Zn2MgO3 in #119, under 4 GPa pressure; DD-RSH-CAM; theoretical bandgap 4.81 eV; vs experiment: Zn2MgO3 (alloy, P63mc): band gap = 3.99 eV (film, optical transmission)
chalcopyrite InCuS2 in #122; optB88-vdW; theoretical bandgap 0.25 eV; vs experiment: band gap = 1.5 eV (chalcopyrite)
CuCNS in #186, shear strain of +5.4% between the [0001] and [1-100] directions; MGGAC; theoretical bandgap 2.36 eV; vs experiment: unstrained CuCNS (P63mc): band gap = 3.6 eV
MoNbSSe3 in #156; optB88-vdW; theoretical bandgap 0.00 eV
GaNbO4 in I-4m2; HSE06; theoretical bandgap 3.24 eV
C40 CrSi2 in #180, uniaxial [0001] strain of -1.2%; PBE0-1/3; theoretical bandgap 2.74 eV; vs experiment: unstrained CrSi2 (P6222): band gap = 0.3 eV (approximate)
rutile-type RuO2, +1.5% axial strain along [100] at fixed cross-section; PBEsol; theoretical bandgap 0.00 eV; vs experiment: unstrained RuO2 (rutile, P42/mnm): band gap = 0 eV (metallic, no gap)
Rh4W in #87; AM05; theoretical bandgap 0.00 eV
Pb5S4Se in C2/m; r²SCAN+rVV10; theoretical bandgap 0.66 eV
SnTiSe4 in #17; ωB97X; theoretical bandgap 6.21 eV
GaHfAs in #129; r2SCAN; theoretical bandgap 0.00 eV
InLiS2 in #140; TASK; theoretical bandgap 3.20 eV; vs experiment: InLiS2 (Pna21): band gap = 3.6 eV
ordered In0.6Ga0.2Al0.2N in #160; GW (G0W0@r²SCAN); theoretical bandgap 0.82 eV
CoPt3Fe2 in #12; HSE06; theoretical bandgap 0.00 eV
GaN in #136; HSE06; theoretical bandgap 3.19 eV; vs experiment: GaN (P63mc): band gap = 3.4 eV (bulk)
V2ZnO6 in #38; B3LYP; theoretical bandgap 3.64 eV; vs experiment: V2ZnO6 (C2/m): band gap = 2.09 eV (powder, diffuse reflectance)